First-principles data

orthorhombic Ce-Pt-Zn compound CePtZn (space group Pnma, #62) | GGA-PBEsol | lattice parameter a 6.778 Å | b lattice parameter 4.318 Å | lattice parameter c 7.941 Å | volumetric mass density 11.45 g/cm^3 | average nearest-neighbor distance ⟨dNN⟩ 2.723 Å | minimum distance between any two atoms 2.651 Å; vs expt.: a = 7.08, b = 4.364, c = 8.108 Å (polycrystal, Guinier X-ray powder diffraction, on the paper's own axes)
orthorhombic gallium aluminum selenide (GaAlSe3) (space group Cmc21, #36), two-dimensional crystal, N = 2 layers | LDA | calculated direct gap Eg,dir 1.999 eV
tetragonal zinc telluride(100) surface (space group P42/mnm, #136), 7.4 Å thin film | HSE06 | calculated electronic band gap 1.73 eV; vs expt.: bulk ZnTe (F-43m): band gap 2.26 eV
FePt4Pd4 (space group I4/mmm) | vdW-DF-cx (remark: doubtful: it includes the strain energy of another functional's geometry) | formation energy from the elements -0.10 eV/atom